HgLaTlBr$_6$ (P312, #149), at 1 GPa; TM; theoretical E$_g$ 2.0 eV
Cd$_2$Au$_3$ (I4/mmm, #139), on the lattice of Au3Ag2; r2SCAN+SOC; theoretical E$_g$ 0.0 eV
HfMoSe2Te2 (P-6m2), on the lattice of TiMoSe2Te2; EV93; theoretical E$_g$ 0.0 eV
Heusler Co$_2$MnSi, +1% biaxial strain in the (001) plane, other dimensions held; HSE06; theoretical E$_g$ 0.0 eV; vs measured: unstrained Co2MnSi (full-Heusler, Fm-3m): band gap 0 eV (metallic, no gap)
Sn$_5$Se$_6$ (C2/m, #12); GAM (remark: doubtful: it relaxed to a cell whose proportions differ from the given one's by over 8%); theoretical E$_g$ 0.2 eV
HfSnO4 (Cmmm), +0.5% biaxial strain in the (001) plane; GLLB-SC; theoretical E$_g$ 4.9 eV
In$_6$Ni (P4/mmm, #123); PBEsol+DMFT; theoretical E$_g$ 0.0 eV
BaHfSiO₅ (C2/c); DD-RSH-CAM; theoretical E$_g$ 7.8 eV
wurtzite MgSe (P63mc); GW (G₀W₀@r2SCAN); theoretical E$_g$ 4.5 eV; vs measured: MgSe (zinc blende, F-43m): band gap 4.05 eV (300 K)
Hf2ZrTa3Fe6 (Cmmm); r2SCAN; theoretical E$_g$ 0.0 eV
AuRb$_4$Cl$_3$ (Pm$\bar{3}$m, #221), on the lattice of K4AuCl3; AM05; theoretical E$_g$ 3.6 eV
K$_2$PdCl$_4$ (potassium palladium(II) chloride) (P4/mmm, #123); optB88-vdW; theoretical E$_g$ 1.4 eV; vs measured: optical gap 1.83 eV (single crystal, 8 K, optical absorption)
WNb (Fd$\bar{3}$m, #227); rSCAN; theoretical E$_g$ 0.0 eV
Cd2AlPN4 (Pmn21); HSE06; theoretical E$_g$ 2.4 eV
Cu3PS4 (Pmn21), +1.6% biaxial strain in the (001) plane, other dimensions held; PBEsol+D3(BJ); theoretical E$_g$ 1.0 eV
BeK$_2$Cs$_2$As$_2$ (R$\bar{3}$m, #166); optB88-vdW; theoretical E$_g$ 0.7 eV
W3VCN (Imm2), +3% biaxial strain in the (010) plane; r2SCAN; theoretical E$_g$ 0.0 eV
Sn$_4$AuPd (P4/mmm, #123); HSE06; theoretical E$_g$ 0.0 eV
GaZnTiCa (F$\bar{4}$3m, #216), on the lattice of CaScZnGa; HSE06; theoretical E$_g$ 0.0 eV
Al$_2$BiLaO$_6$ (Imm2, #44), +3% uniaxial strain along [100], other dimensions held; RS-DDH+SOC; theoretical E$_g$ 4.8 eV
SnTiS$_2$Se$_2$ (Pm, #6); r2SCAN; theoretical E$_g$ 0.0 eV
L12 Pt$_3$Mn, +0.8% biaxial strain in the (110) plane; r2SCAN+rVV10; theoretical E$_g$ 0.0 eV
AlIn$_3$PSb$_3$ (Amm2, #38); HSE06; theoretical E$_g$ 0.4 eV
AlSbO$_3$ (R3m, #160); HSE06; theoretical E$_g$ 4.3 eV